Simulation summary

[revTPSS] Al4Sb3P [P-43m], Te substituting for Sb, 1 in 12: computed widest gap near the Fermi level = 0.928 eV, computed gap between filled and empty levels = 0.000 eV
[B3LYP] HfSnS4 [P-3m1]: computed widest gap near the Fermi level = 2.326 eV, computed gap between filled and empty levels = 2.326 eV
[revPBE] HfZr3O8 [Amm2], Nb atom occupying a Zr lattice site (site 2 of 2), substitution level 1/6: computed widest gap near the Fermi level = 3.357 eV, computed gap between filled and empty levels = 0.000 eV
[GGA-PBE] Hf3ZrS8 [P-3m1], neutral vacant S site (site 2 of 4), 36-atom supercell (remark: doubtful): computed widest gap near the Fermi level = 0.707 eV
[HSE06@PBE] InGaAl2N4 [Pmm2], neutral vacant Ga site, 32-atom supercell (remark: doubtful): computed widest gap near the Fermi level = 0.927 eV, computed gap between filled and empty levels = 0.927 eV
[GGA-PBEsol] HfTiO4 [Pmn21]: computed widest gap near the Fermi level = 3.483 eV, computed gap between filled and empty levels = 3.483 eV; vs experiment: HfTiO4 (orthorhombic, Pbcn): optical gap 3.42 eV (film, annealed, indirect allowed transition, XPS Hf:Ti 0.38:0.62, optical absorption)
[HSE] MgZnO2 [Cm], Cu atom occupying a Mg lattice site (site 4 of 4), substitution level 1/8 (remark: doubtful): computed widest gap near the Fermi level = 2.895 eV; vs experiment: MgZnO2 (alloy, P63mc): band gap 4.5 eV (film)
[PBEsol+D3] CdHg3Se4 [P-42m], neutral Cd interstitial, 32-atom supercell at -0.5% (001) epitaxial strain: computed widest gap near the Fermi level = 0.409 eV, computed gap between filled and empty levels = 0.409 eV
[HSE06@PBE] MgZn5S3Se3 [P3m1]: computed widest gap near the Fermi level = 2.717 eV, computed gap between filled and empty levels = 2.717 eV
[HSE06@PBE] ZnMgSeTe [P3m1], neutral vacant Te site, 36-atom supercell: computed widest gap near the Fermi level = 1.221 eV, computed gap between filled and empty levels = 1.221 eV
[GGA-PBEsol] MgZn2O3 [I-4m2], neutral Mg-on-Zn antisite defect, 30-atom supercell at -2.4% (001) epitaxial strain: computed widest gap near the Fermi level = 1.528 eV, computed gap between filled and empty levels = 1.528 eV; vs experiment: MgZn2O3 (alloy, P63mc): band gap 3.99 eV (film, optical transmission)
[PBE0] InGaPAs [R3m], Al atom occupying a Ga lattice site, substitution level 1/7: computed widest gap near the Fermi level = 1.739 eV, computed gap between filled and empty levels = 1.739 eV